Computed values

| Compound | Symmetry | experiment | Method | Average volume per atom [Å³ per atom] |
|---|---|---|---|---|
| Y3Ir2AuIn3 | P-62m | - | r2SCAN meta-GGA | 22 |
| Cs2RbMgH5 | Immm | - | r2SCAN meta-GGA | 21 |
| LaIr5Si2 | Immm | - | r2SCAN meta-GGA | 16 |
| Cs6MnTe4 | P63mc | - | r²SCAN+rVV10 | 48 |
| Sc2TiIr3 | Cmmm | - | r2SCAN meta-GGA | 16 |
| Hf2ZnIn | I4/mmm | - | r2SCAN meta-GGA | 20 |
| UTeI | Pmmn | - | r²SCAN+rVV10 | 41 |
| ScCuZn | P-6m2 | - | r2SCAN meta-GGA | 16 |
| CaUS3 | Pnma | - | r2SCAN meta-GGA | 23 |
| Na3UI2Br6 | C2/m | - | r²SCAN+U | 36 |
| Tl3Pb2USe6 | C2/m | - | r²SCAN+rVV10 | 30 |
| HfTiRh2 | Cmcm | - | r2SCAN meta-GGA | 16 |
| TaRhGa | P-62m | - | r2SCAN meta-GGA | 15 |
| AgRuF7 | P21/c | volume 14.41 Å³/atom (diffraction) | r2SCAN meta-GGA | 14 |
| SrRhBi2 | P4/nmm | - | r²SCAN+rVV10 | 28 |
| LaMnCoSi2 | I-4m2 | - | r2SCAN meta-GGA | 17 |
| Sn4Te3Se | P2/c | - | r²SCAN+rVV10 | 30 |
| SrCa2Cu6 | P6/mmm | - | r2SCAN meta-GGA | 20 |
| NbNi6Al | P-6m2 | - | r2SCAN meta-GGA | 12 |
| ZnSnTeO6 | P321 | - | r2SCAN meta-GGA | 12 |
| Nb4SnGeC2 | P-6m2 | - | r2SCAN meta-GGA | 15 |
| C18H14FN3O2S2 | P-1 | - | r²SCAN+rVV10 | 10 |
| Na6CaO4 | P63mc | - | r2SCAN meta-GGA | 15 |
| Cs2PbCl2F2 | I4/mmm | - | r²SCAN+rVV10 | 29 |
| La5Pt2Bi | I4/mcm | - | r2SCAN meta-GGA | 31 |
| Sc4Pt2Sn | P63/mmc | - | r2SCAN meta-GGA | 20 |
| PuRu2Sn | Fm-3m | - | r2SCAN meta-GGA | 18 |
| Cu5Au | Amm2 | - | r2SCAN meta-GGA | 13 |
| C6H4Ag2AsNO6 | P21 | - | r²SCAN+rVV10 | 12 |
| Mo2Ir3Zn | P4/mmm | - | r2SCAN meta-GGA | 14 |
| LuFeO3 | P63cm | LuFeO3 (Pnma): volume 10.94 Å³/atom (diffraction) | r²SCAN+U | 12 |
| Cu3S2 | R32 | - | r2SCAN meta-GGA | 15 |